DFT results

When Cs2NaMnBr6 (I4/mmm) is calculated with r²SCAN+U, the V/N is 33.2 Å³/atom.

When YScPd (Pnma) is calculated with GGA-PBEsol, the net spin moment is 0.00 μ_B/atom.

When TmMg5Tl3 (I4mm) is calculated with r²SCAN, the V/N is 23.5 Å³/atom.

When FeNbF6 (P-1) is calculated with r²SCAN+U, the V/N is 14.2 Å³/atom. In the lab, it shows a volume of 14.43 Å³/atom (diffraction).

When Cs2Fe2AuO3 (R32) is calculated with r²SCAN, the D_calc is 5.66 g/cm³ and the atomization energy per atom is 4.15 eV atom⁻¹.

When ScMg2Ni7B2 (R-3m) is calculated with r²SCAN, the bulk modulus K is 152 GPa.

When CuNiCl3 (Cmcm) is calculated with GGA-PBE, the net spin moment is 0.00 μ_B/atom.

When Na3AuTe2 (R-3c) is calculated with r²SCAN, the net spin moment is 0.00 μ_B/atom.